DFT results

When PbGeO3 (R-3) is measured, the volume is 17.08 Å³/atom (293 K, diffraction). r²SCAN+rVV10 predicts that orthorhombic PbGeO3 (#63) has an average volume per atom of 12.1 Å3/atom.
DFT-r2SCAN gives monoclinic Nb2TaN3 (#11) (+1% uniaxial deformation along [001]) an average volume per atom of 10.8 Å3/atom.
PET-OMat-S (machine-learned potential) predicts that cubic Co2MoGe (#225) (remark: without LO-TO splitting) has a top zone-centre optical mode of 190 cm⁻¹.
Experimentally, ScLaO3 (Pnma) at ambient pressure has a volume of 13.31 Å³/atom (diffraction). DFT-PBEsol predicts that trigonal ScLaO3 (#156) (at 8 GPa) has an average volume per atom of 12.8 Å3/atom.